| formula | symmetry | case | method | remark | result | experimental value |
|---|---|---|---|---|---|---|
| HfZrBr₈ | P2, monoclinic | - | PBE+D3(BJ) | - | ρ_calc 4.668 g/cm³; mean nearest-neighbour distance 2.546 Å; unit cell dimension a 6.528 Å; unit cell dimension b 7.810 Å; unit-cell parameter c 6.685 Å; conventional unit-cell parameter β 108.4 deg | - |
| InAl₄Sb₅ | R3m, rhombohedral | - | vdW-DF2 | - | CBM effective mass 0.06 m0 | - |
| NbVO₄ | P-6m2, hexagonal | - | DFT-LDA | - | mean density of states in a window of roughly ±0.2 eV centred on EF 0.753 states/eV per atom; largest atomic spin magnetic moment 0.120 μ_B | - |
| cubic perovskite BaTiO₃ | - | at 6 gigapascals | DFT-LDA | - | CBM effective mass 0.53 m0 | BaTiO3 (P4mm) at ambient pressure: electron mass = 6.5 m_e |
| BiSbSeTe₂ | - | 2D sheet, +0.5% in-plane biaxial strain | DFT (PBEsol) | - | lowest optical phonon frequency at Γ (imaginary shown as negative) 43.84 cm^-1 | - |
| ZrGeO₄ | P2₁2₁2, orthorhombic | - | HSE06@PBE | - | calculated energy band gap 4.51 eV | - |
| Sn₂SbVO₆ | Amm2, orthorhombic | - | DFT (r2SCAN) | - | calculated energy band gap 1.12 eV | - |
| Pb₂ZrNbO₆ | R3m, rhombohedral | - | DFT (PBE) | - | mean density of states in a window of roughly ±0.2 eV centred on EF 0.391 states/eV per atom; total-energy difference E − E_Fm-3m -5.93 meV per atom | - |
| Ru₃Co₂Al₅ | P2/m, monoclinic | uniaxial strain ∥ [100]: +1.5%, transverse dimensions constant | DFT (PBE) | - | mean nearest-neighbour distance 2.538 Å; minimum first-shell distance around Al 2.511 Å; d_max from Al to its first coordination shell 3.056 Å | - |
| GaInAsSb | R3m, rhombohedral | at 1 gigapascals | RPBE | - | cell volume per atom 30.1 Å3/atom | - |
| Sr2InTaO6 | I4/m | - | MACE-MPA-0 (machine-learned potential) | - | cell volume per atom 13.9 Å3/atom | volume = 13.68 Å³/atom (diffraction) |
| Mo₃CrN₄ | P2/m, monoclinic | biaxial ε∥ = +2%, (001) plane | PET-OMat-S (machine-learned potential) | - | cell volume per atom 9.9 Å3/atom | - |
| Pt4GeSi3 | Pm | -0.5% uniaxial strain along [010] | DFT (PBE) | - | unit cell dimension a 5.724 Å; unit cell dimension b 3.630 Å; unit-cell parameter c 6.060 Å; ρ_calc 12.36 g/cm³; mean nearest-neighbour distance 2.447 Å; minimum first-shell distance around Pt 2.421 Å | - |
| tetragonal Ruddlesden-Popper Sr₃Hf₂O₇ | I4/mmm, tetragonal | +1.2% [110] uniaxial strain | DFT-LDA | - | calculated energy band gap 3.41 eV | - |
| WP₂ | I4/mmm, tetragonal | constrained to the WAs₂ lattice | PBE+D3(BJ) | doubtful: it relaxed to a cell whose proportions differ from the given one's by over 8% | calculated energy band gap 0.00 eV | unstrained WP2 (Cmc21): band gap = 0 eV (a metal, no gap) |
| GeSi₂C₂Sn | Cm, monoclinic | biaxial ε∥ = +1.5%, (100) plane | rSCAN | - | cell volume per atom 15.6 Å3/atom | - |
| BaSrTi2O6 | Fm-3m | -3% uniaxial strain along [001], other dimensions held | DFT (PBE) | - | mean nearest-neighbour distance 2.128 Å; minimum first-shell distance around O 1.935 Å; d_max from O to its first coordination shell 1.995 Å | - |
| Ge₃Hf₂SnO₉ | P3m1, trigonal | - | HSE06@PBE | - | calculated Eg^dir 4.768 eV | - |
| Ti₂V | P-6m2, hexagonal | - | DFT (PBEsol) | - | heat of formation 0.09 eV/atom | - |
| MnCoPd₂ | Pmmm, orthorhombic | - | DFT (PBE) | - | unit cell dimension a 2.771 Å; unit cell dimension b 3.722 Å; unit-cell parameter c 5.465 Å; ρ_calc 9.627 g/cm³; mean nearest-neighbour distance 2.680 Å; minimum first-shell distance around Mn 2.709 Å | - |
| HfZrP₂Br₂ | - | 2D sheet | HSE06@PBE | - | calculated energy band gap 2.91 eV | - |
| TlGaSeTe | P-3m1, trigonal | - | PBE+D3(BJ) | - | ρ_calc 6.721 g/cm³; mean nearest-neighbour distance 2.659 Å; unit cell dimension a 4.064 Å; unit-cell parameter c 16.61 Å; average Tl-site bond length (4 nearest neighbors) 2.808 Å | - |
| elpasolite Na₂LiAlH₆ | - | -2% [110] uniaxial strain | DFT (PBEsol) | - | ρ_calc 1.498 g/cm³; mean nearest-neighbour distance 1.913 Å; minimum first-shell distance around Al 1.741 Å; d_max from Al to its first coordination shell 1.756 Å; mean transverse normal strain 0.365 % | unstrained Na2LiAlH6 (Fm-3m): density = 1.405 g/cm³ |
| In3GaSe2S2 | P3m1 | - | PBE+D3(BJ) | - | C13 12.52 GPa; C33 35.20 GPa; C44 10.19 GPa | - |
| GeCrTe₃ | R-3, rhombohedral | biaxial ε∥ = -2%, (0001) plane | PBE+D3(BJ) | - | strain along the (0001) plane normal 2.091 % | - |
| Mo2SeTe3 | P3m1 | +2.4% biaxial strain in the (0001) plane | rev-vdW-DF2 | doubtful: the gap is so narrow that the bands may be inverted | CBM effective mass 0.76 m0 | - |
| Pb₄GeSeTe₄ | R3m, rhombohedral | biaxial ε∥ = -1.6%, (0001) plane | GFN1-xTB (tight binding) | - | cell volume per atom 28.5 Å3/atom | - |
| GaAl₂AsSb₂ | P3m1, trigonal | - | DFT (PBE) | without LO-TO splitting | top zone-centre optical mode 340 cm^-1 | - |
| Y₃AlN₄ | R-3m, rhombohedral | - | DFT (PBEsol) | - | heat of formation -1.57 eV/atom | - |
| Ti₃Pd₄NiSi₈ | Pm, monoclinic | - | PET-OMat-S (machine-learned potential) | - | lowest optical phonon frequency at Γ (imaginary shown as negative) 56.99 cm^-1 | - |
| TaWS4 | - | sheet, -3% biaxial strain in its plane | DFT (PBEsol) | - | calculated energy band gap 0.00 eV | - |
| diaboleite (H₄Pb₂CuO₄Cl₂) | - | - | DFT (PBEsol) | - | unit cell dimension a 5.823 Å; unit-cell parameter c 5.464 Å; ρ_calc 5.529 g/cm³; mean nearest-neighbour distance 1.503 Å; minimum first-shell distance around Cl 2.246 Å; d_max from Cl to its first coordination shell 2.517 Å | a = 5.87, c = 5.494 Å (diaboleite), density = 5.42 g/cm³ (diaboleite, single crystal, microbalance) |